Crystal & Space group & Case & experimental value & Functional & Remark & Result \\
\hline
PdPtH$_{6}$ & R$\bar{3}$ & - & - & r²SCAN+rVV10+SOC & - & volume 8 Å³/atom \\
TaAu2Cu & P4/mmm & - & - & HSE06 & - & formation energy 0.0 eV/atom \\
CsBr$_{3}$ & R$\bar{3}$m & - & CsBr3 (Pnma): formation enthalpy -432.6 kJ/mol, or -1.121 eV/atom (298.15 K, National Bureau of Standards evaluation of measurements) & MACE-MPA-0 (machine-learned potential) & - & formation energy -1.1 eV/atom \\
Sr$_{2}$ZnAl & R3m & - & - & r²SCAN+D3(BJ)-ATM+SOC & - & formation energy -0.2 eV/atom \\
CoPd$_{5}$ & P$\bar{6}$2m & - & - & LDA & - & net magnetic moment 0.6 μB/atom \\
ordered K$_{2}$NaP$_{0.5}$As$_{0.5}$ & P$\bar{6}$m2 & - & - & PET-OMat-S (machine-learned potential) & - & volume 32 Å³/atom \\
Cd$_{4}$Hg$_{2}$S$_{3}$TeSe$_{2}$ & Cm & -3.6% equibiaxial strain in (001), other strain components zero & - & SevenNet-0 (machine-learned potential) & - & lowest optical phonon at the zone centre (negative if imaginary) 10.86 cm⁻¹ \\
NiAs-type TiS & - & -2.4% biaxial strain parallel to (10$\bar{1}$0) & - & HISS & doubtful: the average over energy may be far from the value at the Fermi level itself, and can even change the other way & density of states within about 0.2 eV of the Fermi level 0.300 states/eV per atom \\
Ti$_{3}$Mo$_{2}$Pt & P4/mmm & pressurized to 2 GPa & - & HISS & - & volume 15 Å³/atom \\
Ba$_{2}$Y$_{2}$LiAg$_{3}$ & I4mm & uniaxial strain ∥ [001]: -1.5%, transverse dimensions constant & - & PBEsol & - & lowest optical phonon at the zone centre (negative if imaginary) 45.97 cm⁻¹ \\
ordered MgSe$_{0.25}$Te$_{0.75}$ & I$\bar{4}$2m & +1.6% biaxial strain parallel to (001) & - & PET-OMat-S+D3(BJ) (machine-learned potential) & - & volume 31 Å³/atom \\
LiMgLaPd$_{2}$ & I$\bar{4}$m2 & uniaxially strained by +1.6% along [100] & - & PET-OMAD-S (machine-learned potential) & without LO-TO splitting & highest zone-center phonon frequency 418 cm-1 \\
AlB$_{3}$N$_{3}$Sb & R3m & same cell size and shape as AlB$_{3}$N$_{3}$As & - & MACE-MPA-0 (machine-learned potential) & without LO-TO splitting & highest zone-center phonon frequency 1265 cm-1 \\
Cu$_{2}$HgSiSe$_{4}$ & I$\bar{4}$2m & -1.5% biaxial strain parallel to (001) & - & PBEsol & without LO-TO splitting & highest zone-center phonon frequency 407 cm-1 \\
Sn$_{3}$O$_{4}$ & P2$_{1}$/c & +2.4% biaxial strain parallel to (100) & Sn3O4 (monoclinic, P21/c): highest zone-centre phonon 700 cm⁻¹ (film, 295 K, Raman) & rVV10 & without LO-TO splitting & highest zone-center phonon frequency 619 cm-1 \\
Au$_{3}$AgZn$_{4}$ & R$\bar{3}$m & - & - & PBEsol & - & lowest optical phonon at the zone centre (negative if imaginary) 44.27 cm⁻¹ \\
NbWV$_{2}$Si$_{4}$ & Pmm2 & - & - & r2SCAN & - & density 7.165 g/cm³; mean distance to the nearest neighbour 2.521 Å; lattice constant a 3.091 Å; lattice constant b 7.689 Å; lattice constant c 4.787 Å; mean distance from the V site to its 12 nearest neighbours 2.716 Å \\
Sn3S5Se & P31m & - & - & r²SCAN+D3(BJ) & - & lowest optical phonon at the zone centre (negative if imaginary) 70.48 cm⁻¹ \\
ordered GeS$_{0.5}$Te$_{1.5}$ & Cm & - & - & r²SCAN+D3(BJ) & - & mean distance from the Ge site to its first shell of neighbours 2.256 Å \\
InGa3PSb3 & Cm & - & - & r2SCAN & - & density 6.516 g/cm³; mean distance to the nearest neighbour 2.709 Å; lattice constant a 6.184 Å; lattice constant b 5.514 Å; lattice constant c 10.77 Å; β of the conventional cell 91.14 ° \\
GeSi3 & R-3m & - & - & r2SCAN & - & calculated smallest direct gap 1.444 eV \\
YCuIn & P6$_{3}$/mmc & - & - & PBEsol & - & formation energy -0.4 eV/atom \\
SiC & P$\bar{6}$m2 & uniaxial strain ∥ [0001]: -3%, transverse dimensions constant & unstrained SiC (4H, P63mc): band gap 3.26 eV (indirect) & GFN1-xTB (tight binding) & - & calculated band gap 2.1 eV \\
Zr6PtCu & Pm-3 & - & - & MACE-MPA-0 (machine-learned potential) & - & shear modulus (Hill average) 33.45 GPa; Young's modulus (Hill average) 92.13 GPa; elastic constant C11 183.0 GPa; elastic constant C12 95.63 GPa; elastic constant C44 27.97 GPa; Poisson's ratio (Hill average) 0.377 \\
ordered Sn$_{0.5}$Ge$_{2.5}$C & R3m & - & - & HSE06 & - & volume 19 Å³/atom \\
BeMgSe$_{2}$ & C2 & - & - & r2SCAN & - & lattice constant a 5.475 Å; lattice constant b 5.474 Å; lattice constant c 5.733 Å; density 3.697 g/cm³; mean distance to the nearest neighbour 2.352 Å; mean distance from Mg to its 4 nearest neighbours 2.538 Å \\
Y$_{3}$InN & Pm$\bar{3}$m & - & - & LDA & - & volume 21 Å³/atom \\
AlPO2S2 & P1 & - & - & MS2 & doubtful: it includes the strain energy of another functional's geometry & formation energy -1.7 eV/atom \\
TaWRu$_{3}$ & Cmcm & - & - & r²SCAN+SOC & doubtful: it includes the strain energy of another functional's geometry & formation energy 0.0 eV/atom \\
Mo4Ru3Al & P4/mmm & - & - & PBEsol & - & volume 14 Å³/atom \\
Cs$_{2}$KNaOI$_{2}$ & Immm & - & - & LDA & - & volume 34 Å³/atom \\
AgPbP & R3m & - & - & HSE06 & - & volume 30 Å³/atom \\